Q: What does DFT-PBEsol give for a (101)-oriented tetragonal NbPd2Al3 surface (P4/mmm, No. 123) (slab thickness = 5.6 Å)?
A: The work function Φ is 4.51 eV.

Task: estimate the r²SCAN+D3(BJ)-ATM result for a (100)-oriented orthorhombic Ta2Ru5As surface (Pbam, No. 55) (slab thickness = 8.1 Å).
Answer: work function Φ 4.25 eV

Task: estimate the DFT-r2SCAN result for a (001) film of BaMgAg (about 9 Å thick (on the ordered crystal's own axes)).
Answer: work function Φ 2.16 eV

Task: estimate the N12 result for the (100) surface of Sc3Se2S (Immm) (9.4 Å film).
Answer: work function Φ 2.83 eV

Q: What does DFT-HSE06 give for the (10-10) surface of Y3RhIn2Al3 (P-62m) (6.2 Å film)?
A: The work function Φ is 3.33 eV.

Task: estimate the DFT-HSE06 result for a (010)-oriented orthorhombic Ta2Rh3 surface (Fdd2, No. 43) (slab thickness = 13.1 Å).
Answer: work function Φ 4.46 eV

Task: estimate the TM result for a two-dimensional crystal of trigonal HfSTe (P3m1, No. 156) (3L).
Answer: work function Φ 4.66 eV

Q: What does HSE12s give for a (110)-oriented tetragonal FeCo3Ga2 surface (P4/mmm, No. 123) (slab thickness = 6.0 Å) (remark: doubtful)?
A: The work function Φ is 4.31 eV.

Q: What does DFT (LDA) give for a thin film exposing the (110) face of Y2RuCo (ca. 7 Å thick, outermost cobalt exchanged for platinum) (remark: doubtful)?
A: The work function Φ is 3.61 eV.

Q: What does DFT-HSE06 give for a (010)-oriented orthorhombic MnCoAlB2 surface (Amm2, No. 38) (slab thickness = 10.1 Å)?
A: The work function Φ is 4.86 eV.

Q: What does SG4 give for a (11-20)-oriented Y2C electride surface (R-3m, No. 166) (slab thickness = 7.1 Å)?
A: The work function Φ is 2.69 eV.
Experimentally, Y2C (R-3m) has a work function of 2.9 eV (polycrystal, photoelectron spectroscopy).

Task: estimate the DFT-PBEsol result for a (110)-oriented orthorhombic AuAg4Sn surface (Amm2, No. 38) (slab thickness = 7.7 Å) (remark: doubtful: the cells may differ in a second way, such as a distortion that only some of them made, so their differences needn't come from the stated change).
Answer: work function Φ 4.58 eV